Calculated properties

A sheet of In2SeS [R3m] (2 layers) was studied in HSE06@PBE (remark: doubtful), where its ionisation energy equals 6.08 eV.

The (11-20) face of Cs2TiCl3Br3 [R3m] (slab thickness = 3.7 Å) was studied in PBEsol, where its mean nearest-neighbour distance equals 2.630 Å, its film thickness measured between the outermost atomic centers equals 3.592 Å and its shortest interatomic distance equals 2.326 Å.

Within GFN1-xTB (tight binding), ordered Si0.375Ge0.625 [P-43m] is found to have a frequency of the highest optical mode at Γ in the computed cell of 326.7 cm-1 and a mixing enthalpy (reference states: Ge and Si, both in space group Fd-3m) of -46.92 meV atom⁻¹.

Cs2NaLiH4O4 [Cm] was studied in PBEsol (remark: doubtful: the cell and its end members may not have kept one structure), where its mixing energy relative to CsNaH2O2 and CsLiH2O2 in the Pm structure equals -2.471 meV atom⁻¹.

Within PBE, the point defect V_Al⁰ in ordered Sc0.5Al0.5N [R3m] (relative to the pure elements, supercell of 28 atoms) is found to have a defect formation energy of 8.19 eV.

A (100)-oriented slab of Ga2Al2P3Cl3 (film thickness ~10 Å, plane indexed on the ordered lattice, As replacing the outermost P atoms) was studied in HSE06@PBE, where its theoretical E_g equals 2.02 eV.

Within PBEsol, a neutral Al vacancy (site 2 of 2) in GaAl2As3 [P3m1] (24-atom cell, from the pure elements) (remark: doubtful) is found to have a defect formation energy of 3.58 eV.

Within PBE, GaAl4P5 [Cm] is found to have an a of 6.744 Å, a b-axis lattice constant of 3.893 Å and a c-axis lattice parameter of 16.05 Å.

Within PBE, a (001) film of ScLuO3 (about 12 Å thick (on the ordered crystal's own axes), with S for the outermost O) is found to have an ionisation energy of 5.84 eV.

SiGeCO6 [P2] was studied in PBE, where its average distance from Si to its 4 nearest neighbors equals 1.618 Å and its average distance from C to its 4 nearest neighbors equals 1.389 Å.

Measurements on La2WO6 (Pmn21) find a volume of 15.04 Å³/atom (298 K, diffraction). La2WO6 [I-42m] was studied in PET-MAD-S 1.6 (machine-learned potential), where its V/N equals 16.6 Å^3/atom.

In experiments on GaN (P63mc), the volume is 11.52 Å³/atom (diffraction). Within PET-OMat-S (machine-learned potential), zinc blende gallium mononitride [F-43m] is found to have a V/N of 11.8 Å^3/atom.

The point defect V_Cd⁰ in cadmium selenochromite spinel (28-site supercell) was studied in LDA, where its total magnetic moment per cell equals 22.01 μB and its largest on-site spin moment equals 2.741 μB.

In experiments on SnS2 (P-3m1), the ionisation energy is 6.44 eV (single crystal, 300 K, slight surface contamination, possible band bending, XPS). Within HSEsol, a sheet of 2H-SnS2 [P-3m1] (2 layers) is found to have an ionisation energy of 7.35 eV.

Experiment gives BaF2 (Fm-3m) a band gap of 11.0 eV (cubic fluorite). cubic BaF2 [Fm-3m] was studied in PBEsol+D3, where its theoretical largest spacing between adjacent energy levels near the Fermi level equals 6.558 eV and its theoretical ε(lowest unoccupied) − ε(highest occupied) equals 6.558 eV.

ordered W0.5Mo0.5N [P3m1] was studied in SevenNet-0 (machine-learned potential) (remark: without LO-TO splitting), where its highest optical phonon frequency at Γ equals 672 cm-1.